C$_{10}$Br$_8$N$_2$ in P2$_1$/c, at 3 gigapascals by MACE-MPA-0+D3(BJ) (machine-learned potential) -> lowest optical-branch frequency at the BZ center (negative for an imaginary mode) 12.44 cm⁻¹
Pd$_2$NiSi$_4$ in R-3m by SevenNet-l3i5 (machine-learned potential) -> lowest optical-branch frequency at the BZ center (negative for an imaginary mode) 50.07 cm⁻¹
Ag2BeGeS4 in I-42m, at the lattice parameters of BeAg2SnS4 by hybrid DFT (HSE06) -> computed E$_g$ (direct) 1.703 eV
InNiF$_6$ in R-3, (10-10)-layered antiferromagnetic order by hybrid DFT (HSE06) -> total magnetic moment per atom 0.00 Bohr magnetons per atom
PbPd$_6$Bi in Amm2 by DFT-PBEsol -> average DOS within approximately ±0.4 eV of the Fermi level 0.443 states/eV per atom, energy relative to the P4/mmm ordering -0.205 meV per atom
Nb$_3$TeI$_7$ in P3m1, uniaxial strain ε = -0.8% along [11-20] by r2SCANh -> computed E$_g$ (direct) 1.165 eV
PAuF$_6$ in Fm-3m by DFT (r2SCAN) -> average volume per atom 17.5 A^3/atom
Zr$_2$Te in P6$_3$/mmc, constrained to the Ti$_2$Te lattice by hybrid DFT (HSE06) -> average DOS within approximately ±0.2 eV of the Fermi level 0.260 states/eV per atom, Hill-averaged shear modulus G$_H$ 65.03 GPa, modulus of elasticity (Hill average) 176.6 GPa, C$_{11}$ 239.9 GPa, C$_{12}$ 165.3 GPa, C$_{13}$ 182.4 GPa
Na5AgAs2S8 in Pm, +1.5% uniaxial strain along [010], other dimensions held by DFT-PBEsol (remark: doubtful) -> directionally averaged hole effective mass (harmonic mean) 2.827 m0
SrAg2Al3 in P6/mmm by DFT-PBEsol -> C$_{33}$ 162.4 GPa, C$_{44}$ 52.58 GPa, Poisson's ratio (Hill) 0.236, longitudinal sound velocity v$_l$ (polycrystalline) 5.135 km s⁻¹, v$_t$ (polycrystal) 3.018 km s⁻¹, Debye temperature from elastic wave velocities 368.3 K
Sc$_2$MnTiO$_6$ in R3 by r2SCAN+rVV10 -> total magnetic moment per atom 0.50 Bohr magnetons per atom
selenium (Se) in Pnnm by GW (G0W0 from r2SCAN) -> computed bandgap 2.09 eV [measured: Se (P3121): band gap 1.8 eV (298 K)]
beryllium telluride (BeTe) in F-43m, +1.6% (111) biaxial strain, out-of-plane dimension fixed by hybrid DFT (HSE06) -> computed bandgap 2.65 eV [measured: unstrained BeTe (zincblende, F-43m): band gap 2.7 eV]
NbAlRu in Pmma by PET-OMAD-S (machine-learned potential) (remark: without LO-TO splitting) -> maximum zone-center phonon frequency (no LO-TO splitting) 353 cm⁻¹
Nb$_4$AlGeC$_2$ in P-6m2 by HSEsol (remark: without LO-TO splitting) -> maximum zone-center phonon frequency (no LO-TO splitting) 657 cm⁻¹
Cs$_4$Ag$_2$PBi in Amm2 by hybrid DFT (HSE06) -> optical absorption threshold at 10 per micron 2.297 eV, reflectance at 589 nm 27.80 %, index of refraction n for 589 nm light 3.225, extinction coefficient κ (λ = 589 nm) 0.118, index of refraction n for 193 nm light 1.129, extinction coefficient κ (λ = 193 nm) 0.930
Ag7Mg in Fmmm by hybrid DFT (HSE06) -> E$_{form}$ -0.08 eV per atom
TiFeCoGa in F-43m by MACE-MPA-0 (machine-learned potential) -> longitudinal sound velocity v$_l$ (polycrystalline) 6.313 km s⁻¹, v$_t$ (polycrystal) 3.514 km s⁻¹, Debye temperature from elastic wave velocities 504.6 K
La$_3$Mn$_2$O$_7$ in I4/mmm by mBEEF (remark: doubtful: it includes the strain energy of another functional's geometry) -> E$_{form}$ -3.04 eV per atom
AgCd$_2$GaO$_4$ in Ama2 by DFT (LDA) (remark: doubtful: it includes the strain energy of another functional's geometry) -> energy relative to the I-42m ordering 35.61 meV per atom
BaSi2 in P4332, at 3 GPa by HSE03 -> computed E$_g$ (direct) 0.226 eV [measured: BaSi2 (Pnma): smallest direct gap 1.39 eV (film, 500 nm, 295 K, direct absorption edge from photocurrent spectrum)]
AsSb$_2$Se$_4$ in R-3m, constrained to the AsSb$_2$Te$_4$ lattice by r2SCAN+SOC (remark: doubtful: a control may not isolate what it is meant to, or may not be quite as described) -> average DOS within approximately ±0.2 eV of the Fermi level 0.328 states/eV per atom
Hf$_4$ZrVN$_4$ in Cm by hybrid DFT (HSE06) -> computed bandgap 0.00 eV
SrCoPdO6 in P312 by DFT-PBEsol -> average DOS within approximately ±0.4 eV of the Fermi level 0.623 states/eV per atom, degree of spin polarisation around E$_F$ -42.80 %, maximum spin magnetic moment on a single atom 1.173 μ_B